When HoRh₂B₂C (No. 139) is calculated with PET-OMat-S (machine-learned potential) (remark: not the ground state), the formation energy is -0.61 eV per atom.
We ran HSE06+D3(BJ) on HfTa2Te6 (C2/m) (remark: doubtful: it includes the strain energy of another functional's geometry) and found that its formation energy is -0.56 eV per atom.
When ordered HfSb₀.₅As₀.₂₅P₀.₂₅ (No. 164) is calculated with HSE06 (remark: doubtful: it includes the strain energy of another functional's geometry), the formation energy is -1.03 eV per atom.
When Bi5As3Se12 (Pm) is calculated with HSE06, the formation energy is -0.25 eV per atom.
When LuPO4 (I41/a) is calculated with r²SCAN, the formation energy is -3.19 eV per atom. Measurements on LuPO4 (I41/amd) find a formation enthalpy of -3.378 eV/atom (powder, 298.15 K, oxide-melt solution calorimetry).
We ran LDA on SrPtSb (P-6m2) (remark: doubtful: it includes the strain energy of another functional's geometry) and found that its formation energy is -0.94 eV per atom.
When La2Ir2RuNi (C2/m) is calculated with N12, the formation energy is -0.51 eV per atom.
When LaYCoIn (No. 36) is calculated with PET-OMat-S (machine-learned potential), the formation energy is -0.30 eV per atom.
We ran PBEsol on Sn3Ge3S2Te4 (Cm) and found that its formation energy is -0.21 eV per atom.
We ran PBEsol on Sc₅NO₅ (No. 12) and found that its formation energy is -3.16 eV per atom.
We ran HSE06 on YScAgCu (No. 216) (remark: doubtful: it includes the strain energy of another functional's geometry) and found that its formation energy is -0.25 eV per atom.
We ran PBEsol on Ba₂SiSe₃S (No. 4) and found that its formation energy is -1.53 eV per atom.
We ran BLYP on Ta₃W₂Mo₃ (No. 71) (remark: doubtful: it includes the strain energy of another functional's geometry) and found that its formation energy is -0.14 eV per atom.
When Al8Si (I4/mmm) is calculated with LDA (remark: doubtful: it includes the strain energy of another functional's geometry), the formation energy is 0.03 eV per atom.
We ran PBEsol on PbSe₂ (No. 205) and found that its formation energy is -0.28 eV per atom.
We ran PBEsol on Zr₃Ni₄Bi₂Sb₂ (No. 121) and found that its formation energy is -0.57 eV per atom.